First-principles data

According to PBEsol, Hg5SeTe4 (I4/mmm) has a cell volume per atom of 26.4 Å³/atom.
At the PBE level, In2Ga3N5 (R3m) shows a crystal density of 6.273 g cm⁻³, a mean nearest-neighbor separation of 2.000 Å, a cell length a of 3.357 Å, a length of lattice vector c of 41.41 Å and a mean N-site bond distance (CN = 4) of 2.063 Å.
According to rVV10, MoO3-II (P21/m) has a heat of formation of -2.09 eV/atom. Experiment gives MoO3 (Pnma) a formation enthalpy of -744.5 kJ/mol (powder, combustion calorimetry).
According to GFN1-xTB (tight binding), Ge3Si5Sn4 (Cm) has a cell volume per atom of 26.9 Å³/atom.